GGA-PBEsol gives orthorhombic LaFeO3 [Pnma, #62] a formation energy from the elements of -2.51 eV/atom. When it is measured, the formation enthalpy is -1351 kJ/mol (compiled experimental thermochemistry). MEAM (force field) gives bcc Rh an energy relative to fcc of 272.8 meV atom⁻¹. OFR2 predicts that tetragonal Fe7Co5PtNi [P4mm, #99] (under 20 GPa pressure) has an electronic density of states near the Fermi level (within about 0.4 eV) of 0.812 states/eV per atom, a spin polarization near the Fermi level of -63.82 % and a largest single-site spin moment (m_max) of 2.828 Bohr magnetons. GGA-PBEsol gives orthorhombic Ir5Ni [Cmmm, #65] an average volume per atom of 13.6 Å³/atom. GGA-PBEsol gives hexagonal MnGa2Al6 [P-6, #174] an average volume per atom of 15.7 Å³/atom. TM gives rhombohedral In2B2Al3As7 [R3m, #160] a formation energy from the elements of 0.01 eV/atom. PET-OMat-S (machine-learned potential) predicts that Co4CuIn3 [P4/mmm] has a c44 of 75.79 GPa, a Poisson's ratio νH in the Hill approximation of 0.335, a longitudinal sound speed in the polycrystalline material of 4.420 km s⁻¹, a polycrystalline transverse sound velocity of 2.202 km s⁻¹ and a Debye temperature from elastic wave velocities of 302.8 K. GGA-PBEsol predicts that bronze-phase TiO2 (uniaxial [100] strain of +1%, laterally clamped) has a calculated bandgap of 2.77 eV. Measurements on TiO2 (TiO2 (B), C2/m) find a band gap of 3.0 eV (n-type). DFT-LDA gives tetragonal IrMn2Al3 [P4/mmm, #123] (remark: doubtful: it includes the strain energy of another functional's geometry) a formation energy from the elements of -0.45 eV/atom. PET-OMat-S (machine-learned potential) predicts that orthorhombic Au5In2 [Cccm, #66] has an average volume per atom of 19.7 Å³/atom. GGA-PBEsol predicts that tetragonal tungsten bronze K3Li2Nb5O15 [P4/mbm, #127] (+3% (110) biaxial strain, out-of-plane dimension fixed) has a hole conductivity effective mass (directional harmonic mean) of 2.026 m_0, a strain energy per atom of 28.03 meV atom⁻¹ and a mean in-plane stress (negative in compression) of 10.99 GPa. r2SCAN+D3(BJ) predicts that InS [P63/mmc] (at 2 GPa) has an average volume per atom of 25.1 Å³/atom. In experiments on InS (Pnnm) at ambient pressure, the volume is 23.29 Å³/atom (diffraction).